Calculated properties

compound	space group	case	experiment	functional	remark	result
PtSSe	-	Sb$_{\mathrm{Se}}$ (site 2 of 3) in a sheet, substituted fraction x = 1/9	-	r2SCAN+D3(BJ)	doubtful	WF 5.49 eV
Ag$_{4}$Cu$_{3}$(110) surface	No. 12	10.9 Å thick film	-	r2SCAN meta-GGA	-	mean distance to the closest neighbouring atom 2.549 Å; extent of the slab's atomic coordinates along the surface normal 10.28 Å; shortest interatomic distance 2.378 Å
Sc$_{4}$TiAs$_{5}$	-	(100)-oriented film, t$_{film}$ ≈ 8 Å, surface ∥ parent {310}_cubic, outermost Sc → Hf	-	HSE12s	-	density of states within about 0.2 eV of the Fermi energy 0.437 states/eV per atom
LaSeCl(100) surface	No. 62	7.5 Å thick film	-	HISS	-	E$_{vac}$ − E$_{CBM}$ 3.67 eV
wolframite-type NiMoO4	P2/c	-	NiMoO4 (C2/m): ordered moment = 1.45 μB (for Ni, 1.5 K, neutron powder diffraction)	DFT (PBEsol)	not the ground state	maximum site-projected spin moment 1.476 μ_B
HfZrAsP	No. 186	Ti$_{\mathrm{Zr}}$, substituted fraction x = 1/8	-	r2SCAN meta-GGA	-	density of states within about 0.4 eV of the Fermi energy 0.280 states/eV per atom
Zr$_{2}$VCo$_{3}$	No. 166	-	-	HSE12s	-	C33 369.1 GPa; C44 44.18 GPa; isotropic Poisson ratio (VRH) 0.307; speed of sound (longitudinal, polycrystalline) 5.970 km/s; aggregate shear-wave velocity V$_{S}$ 3.152 km/s; elastic-constant Debye temperature T$_{D}$ 436.3 K
CaNb11Au4	C2	middle pair	-	r2SCAN meta-GGA	-	shortest Ca–Ca distance 3.161 Å
TiMo$_{3}$Se$_{2}$Te$_{6}$	No. 156	Sb$_{\mathrm{Mo}}$ (site 2 of 3), 16.7% Sb doping	-	rev-vdW-DF2	-	density of states within about 0.4 eV of the Fermi energy 0.371 states/eV per atom
In5Ga3P8	Cm	-	-	DFT (PBEsol)	-	computed widest gap in the density of states around E$_{F}$ 0.593 eV; computed energy of the lowest unoccupied state relative to the highest occupied state 0.593 eV
In$_{3}$GaN$_{2}$As$_{2}$	No. 35	neutral v$_{\mathrm{N}}$, 32-atom supercell, referenced to the pure elements	-	r2SCAN meta-GGA	-	ΔE$_{f}$ 0.39 eV
Co$_{4}$SiGe	No. 26	-	-	DFT (PBEsol)	-	density of states within about 0.4 eV of the Fermi energy 1.072 states/eV per atom; spin polarization near the Fermi level -8.05 %; maximum site-projected spin moment 0.389 μ_B
Cu$_{2}$CrSe$_{4}$	No. 111	free-standing 2D crystal, 2-layer	-	r2SCAN+rVV10	-	E$_{vac}$ − E$_{CBM}$ 4.92 eV
HfGeO$_{4}$(110) surface	No. 141	11.8 Å thick film	-	DFT (PBEsol)	-	IP 7.82 eV
Al$_{4}$CO$_{4}$	No. 36	-	formation enthalpy = -2303 kJ/mol (powder, 298.15 K, vapour pressure measurements)	r2SCAN meta-GGA	-	heat of formation -2.57 eV per atom
Mg$_{6}$La$_{2}$Ge$_{3}$(10-10) surface	No. 189	7.1 Å thick film	-	PET-OMAD-S (machine-learned potential)	-	E$_{surf}$ 0.79 J m-2
Ba$_{4}$Ag$_{2}$Ga	No. 166	Pb$_{\mathrm{Ag}}$, substituted fraction x = 1/8	-	HISS	-	density of states within about 0.4 eV of the Fermi energy 0.668 states/eV per atom
SrPd$_{4}$Si$_{2}$	No. 136	-	-	r2SCAN meta-GGA	-	heat of formation -0.72 eV per atom
FeCoPtNi	No. 119	-	-	DFT (PBEsol)	-	density of states within about 0.2 eV of the Fermi energy 0.818 states/eV per atom; average v$_{F}$ 3.067 10⁵ m/s; spin polarization near the Fermi level -52.04 %; arithmetic mean of the Voigt and Reuss shear moduli 105.4 GPa; isotropic Young's modulus in the Voigt–Reuss–Hill (VRH) scheme 275.0 GPa; C11 317.1 GPa
SrCa$_{2}$Zn$_{2}$Si$_{2}$	No. 166	-	-	HSE06 hybrid DFT	-	computed band gap E$_{g}$ 0.00 eV
ZrSi$_{2}$	No. 15	-	-	DFT-LDA	-	density of states within about 0.4 eV of the Fermi energy 0.281 states/eV per atom
Sr$_{7}$In$_{3}$O$_{2}$	No. 10	-	-	r2SCAN meta-GGA	-	density of states within about 0.4 eV of the Fermi energy 0.419 states/eV per atom
rhombohedral BiAlO$_{3}$	-	Ca$_{\mathrm{Bi}}$, substituted fraction x = 1/8	-	HSE06 hybrid DFT	-	computed widest gap in the density of states around E$_{F}$ 4.224 eV; computed energy of the lowest unoccupied state relative to the highest occupied state 0.000 eV
Mg4Au3Ga	P4/mmm	neutral Au-on-Ga antisite, 32-atom cell	-	r2SCAN meta-GGA	-	density of states within about 0.4 eV of the Fermi energy 0.258 states/eV per atom